Computed values

## calcite-type VBO3
HSE results
largest atomic moment: 1.60 μB
magnetisation: 0.52 T
lead of parallel spins over the best other order: 3 meV per magnetic atom
measured: net moment = 0.362 μB/atom (from static magnetisation)

## P2O3F4 [Pcca]
HSE06+D3 results
volume: 14.2 Å³/atom

## manganese germanide MnGe2 [I4/mcm]
r²SCAN results
volume: 15.2 Å³/atom

## BaSiO3 [Pnma]
HSE results
calculated band gap: 5.93 eV

## Li3Fe3OF7 [Cc]
r²SCAN results
largest atomic moment: 3.31 μB
magnetisation: 0.00 T
lead of parallel spins over the best other order: -40 meV per magnetic atom

## Fe5Ni2 [R-3m], (10-17) surface
r²SCAN results
work function: 4.75 eV

## scandium gallium arsenide Sc2GaAs [Cmcm], (111) slab
r²SCAN results
surface energy: 0.99 J/m2

## NiHg4 [Im-3m]
PBEsol+DMFT at 600 K with a fixed double counting results
magnetic ions' share of the states at the poorer edge of the gap by DMFT, taken as 0 if there is no gap or a wide band sets it: 0.00 %

## Fe6Si2B [P-62m]
r²SCAN results
volume: 10.7 Å³/atom

## (311) ordered AlAs0.75P0.25 surface [P-43m]
r²SCAN results
surface energy: 1.18 J/m2

## LaSiTe3 [P21/c]
AMSET (on r2SCAN's bands) results
mobility of electrons in the cell: 12.9 cm²/(V s)
mobility of holes in the cell: 27.9 cm²/(V s)

## Ca-Pt-Ga compound CaPtGa [Pnma], no spin
r²SCAN results
density: 8.52 g/cm³
cohesive energy: 4.52 eV/atom
states at Fermi level: 0.547 per eV per atom

## Sr2Ca2As2O [I4/mmm]
r2SCAN+rVV10 results
density: 4.12 g/cm³
energy above competing phases: -82 meV/atom
cohesive energy: 4.48 eV/atom

## B-type Y2O3
G0W0 with spin-orbit coupling results
calculated band gap: 6.24 eV
measured: Y2O3 (Ia-3): band gap = 5.6 eV (approximate)

## thallium molybdenum chloride Tl2MoCl6 [I4/mmm]
r²SCAN results
tensile strain at the peak stress: 7 %
ideal tensile strength along a cube axis: 1.15 GPa

## bismuth iridium oxide Bi3Ir3O11 [Pn-3]
r2SCAN+DMFT at 600 K, paramagnetic results
mass enhancement by DMFT: 1.39
largest instantaneous local moment along one axis by DMFT: 1.39 μB
paramagnet's largest lasting local moment along one axis by DMFT: 0.31 μB
paramagnet's gap by DMFT: 0.0 eV

## HfSe2S [P21/m]
HSE results
calculated band gap: 1.24 eV

## copper manganese selenide Cu4MnSe4 [P-43m]
r²SCAN results
net magnetic moment: 0.00 μB/atom

## Mn5Co6Ga [Cmmm]
r²SCAN results
density: 8.45 g/cm³
energy above competing phases: 53 meV/atom
cohesive energy: 4.09 eV/atom
states at Fermi level: 0.59 per eV per atom

## potassium selenide K2Se3 [Cmc21]
HSE results
calculated least direct gap: 1.63 eV

## Cr3MoO6 [R3]
r2SCAN+U+rVV10 results
formation energy: -2.26 eV/atom

## ordered AgAlTe1.5S0.5 [C2]
r2SCAN+rVV10 results
volume: 27.6 Å³/atom

## Fe-Co-Al compound Fe6CoAl [R-3m]
r²SCAN results
bulk modulus: 174 GPa

## FeSbO4 [I41md], (100) surface
r²SCAN results
ionization energy: 7.06 eV